Computed values

crystal; symmetry; system; experimental value; functional; remark; result
ordered Sc0.5Ga0.5N; P3m1; -; -; PET-OMat-S+D3(BJ) (machine-learned potential); -; formation energy -1.14 eV/atom
TiSiO4; Cmmm; -; -; DFT (PBE); doubtful; "mean electronic relative permittivity 5.824; long-wavelength refractive index (mean over directions) 2.413"
AlAg; P4/nmm; -; -; WC; -; "density of states within about 0.2 eV of the Fermi level 0.385 states/eV per atom; mean Fermi velocity 8.868 10⁵ m/s"
MgCu2-type LaAl2; -; -; -; DFT (PBEsol); -; volume 21.8 Å³/atom
ZrScCo4Si4; Cmmm; -; -; vdW-DF; -; formation energy -0.67 eV/atom
TaHfN; P4/nmm; -; -; PET-OMAD-S (machine-learned potential); -; "shear modulus (Hill average) 71.39 GPa; Young's modulus (Hill average) 189.2 GPa; elastic constant C11 308.1 GPa; elastic constant C12 188.8 GPa; elastic constant C13 120.5 GPa; elastic constant C33 210.4 GPa"
B3 BeTe; -; -1% uniaxial deformation along [111]; -; PBE+SOC; -; hole mass (harmonic mean over directions) 0.258 m_e
ordered Mg0.5Zn0.5O; P-4m2; -; -; SCAN; -; volume 11.7 Å³/atom
zinc-blende BeSe; F-43m; -0.75% uniaxial deformation along [111]; -; PET-OMAD-S+D3(BJ) (machine-learned potential); -; volume 16.3 Å³/atom
Cu3Au-type Pt3Sn; -; -; formation enthalpy = -200 kJ/mol (give or take 0.022, at 298 K, by direct calorimetry); DFT (PBE); -; formation energy -0.35 eV/atom
NbRuAl2; I-4m2; -; -; DFT (PBEsol); without LO-TO splitting; highest zone-center phonon 361 cm-1
ordered Ba0.5Sr1.5NBr; Pm; -; -; DFT-LDA; doubtful: it includes the strain energy of another functional's geometry; formation energy -1.59 eV/atom
MoGeSi; P4/nmm; -; -; DFT (PBEsol); -; "density of states within about 0.2 eV of the Fermi level 0.129 states/eV per atom; shear modulus (Hill average) 164.9 GPa; Young's modulus (Hill average) 386.6 GPa; elastic constant C11 372.5 GPa; elastic constant C12 118.3 GPa; elastic constant C13 91.88 GPa"
LaPb3; Pm-3m; -; formation enthalpy = -229.3 kJ/mol, or -0.5941 eV/atom (300 K, direct isoperibol calorimetry); WC; -; formation energy -0.48 eV/atom
rock-salt ScSb; Fm-3m; at 6 GPa; ScSb (Fm-3m) at ambient pressure: volume = 24.87 Å³/atom (diffraction); DFT-LDA; -; volume 22.1 Å³/atom
fcc Cu; -; (001) plane strained biaxially by -2.4%; unstrained Cu (Fm-3m): volume = 11.83 Å³/atom (diffraction); vdW-DF-cx; -; volume 11.2 Å³/atom